DFT results

Task: estimate the HSE06 result for ZrSiO4 [R-3m, rhombohedral].
Answer: calculated minimum direct energy gap 6.30 eV

Task: estimate the r2SCAN0 result for AlBO3 [Pbca, orthorhombic].
Answer: calculated minimum direct energy gap 10.03 eV, ρ_calc 3.76 g cm⁻³ and E_compound − E_competing phases 38 meV per atom

Q: What does r2SCAN+U+rVV10 give for Fe(OH)3·H2O [Pc, monoclinic]?
A: The calculated minimum direct energy gap is 3.03 eV.

Q: What does r2SCAN+U give for CoBrCl [I212121, orthorhombic]?
A: The calculated minimum direct energy gap is 3.29 eV.

Q: What does HSE06 give for SrTh2O2N2 [R-3m, rhombohedral]?
A: The calculated minimum direct energy gap is 3.21 eV.

As measured, K2ThF6 (P-62m) has a density of 4910 kg/m³ (hexagonal).
Task: estimate the r2SCAN0 result for K2ThF6 [P-62m].
Answer: calculated minimum direct energy gap 10.30 eV and ρ_calc 5.00 g cm⁻³

Experiment gives Cu2ZnGeS4 (Pmn21) a smallest direct gap of 2.38 eV (300 K, electrolyte electroreflectance).
Task: estimate the HSE06 result for Cu2ZnGeS4 [P-42m].
Answer: calculated minimum direct energy gap 1.38 eV

Task: estimate the HSE06 result for TlAuS2 [P4/mbm, tetragonal].
Answer: calculated minimum direct energy gap 1.11 eV

Q: What does HSE06 give for AlVO3 [R-3, rhombohedral]?
A: The calculated minimum direct energy gap is 2.52 eV.

Q: What does r2SCAN give for CsRb3O2 [P-4m2, tetragonal]?
A: The calculated minimum direct energy gap is 1.87 eV.

Q: What does HSE06 give for LiDyS2 [R-3m, rhombohedral] (remark: 4f levels left out)?
A: The calculated minimum direct energy gap is 3.88 eV.

Q: What does HSE06 give for CsAgSe [Pnma, orthorhombic]?
A: The calculated minimum direct energy gap is 3.03 eV.